First-principles data

orthorhombic YGe₃ (Cmcm, no. 63), under biaxial strain of +2.4% in the (010) plane, other dimensions fixed by r²SCAN-L → electronic DOS in a window of about ±0.2 eV centered on the Fermi energy 0.334 states/eV per atom
orthorhombic LaWN₃ (lanthanum tungsten nitride) (Pmc2₁, no. 26), using the YWN₃ cell parameters by r2SCAN meta-GGA (remark: without LO-TO splitting) → highest-frequency Γ mode without LO–TO splitting 982 1/cm
tetragonal CsKH₂I₄ (I422, no. 97) by DFT (PBEsol) → average volume per atom 37.6 Å^3/atom
trigonal Sc₃As₂S (P-3m1, no. 164), ε_biax = +1.2% in the (0001) plane by HSE06 hybrid DFT → electronic DOS in a window of about ±0.2 eV centered on the Fermi energy 0.252 states/eV per atom, strain energy 3.217 meV per atom, avg. in-plane stress (+ = tension) 2.127 GPa
MgZnSn2P3Sb (P1) by SG4 → average volume per atom 25.3 Å^3/atom
orthorhombic Rb₄PdPtH₄ (Cmmm, no. 65) by optB88-vdW → average volume per atom 23.2 Å^3/atom
tetragonal NbNiSi (I4/mmm, no. 139), using the ZrNiSi cell parameters by DFT (PBEsol) → phonon-limited basal-plane resistivity at 300 K 45.64 μΩ-cm, c-axis resistivity due to electron-phonon scattering at 300 K 26.85 μΩ-cm, dimensionless electron–phonon coupling λ_el-ph 0.308, average distance an electron travels between collisions at 300 K 4.186 nm
tetragonal CdAg₂ZrS₄ (I-4, no. 82), using the CdAg₂TiS₄ cell parameters by HSE06 hybrid DFT → computed energy gap 2.63 eV
tetragonal HfTi₃Zn₄ (I4/mmm, no. 139) by DFT-LDA → electronic DOS in a window of about ±0.2 eV centered on the Fermi energy 0.981 states/eV per atom
tetragonal Hf₂Al (I4/mcm, no. 140), using the Hf₂Si cell parameters by PET-OMat-S (machine-learned potential) (remark: without LO-TO splitting) → highest-frequency Γ mode without LO–TO splitting 429 1/cm
orthorhombic Mn₂Co₃Al (Cmmm, no. 65), ε_biax = +0.75% in the (100) plane by r2SCAN meta-GGA → average volume per atom 11.5 Å^3/atom
Cs2GeCl5Br (I4mm), +0.8% uniaxial strain along [110] by PET-OMat-S (machine-learned potential) (remark: without LO-TO splitting) → highest-frequency Γ mode without LO–TO splitting 280 1/cm
cubic TiAgSn (F-43m, no. 216) by DFT-LDA (remark: not the ground state) → magnetization M 0.09 μB per atom
trigonal CaMg₂N₂ (calcium magnesium nitride) (P-3m1, no. 164), -2.25% [0001] uniaxial strain by BLYP → computed energy gap 2.25 eV; vs observed: unstrained CaMg2N2 (trigonal P-3m1): band gap = 3.2 eV (powder, 300 K, diffuse reflectance)
clausthalite (lead selenide), under +1.8% shear between [001] and [110] by DFT-LDA → wavenumber of the lowest-lying optical phonon at the Brillouin zone centre (negative if imaginary) 33.74 1/cm
tetragonal CuAgCoBr₄ (I-4, no. 82), -1.5% [110] uniaxial strain by PBEsol+DMFT → maximum long-time d-shell magnetic moment in the paramagnetic phase 2.901 μ_B, largest instantaneous d-shell magnetic moment 2.921 μ_B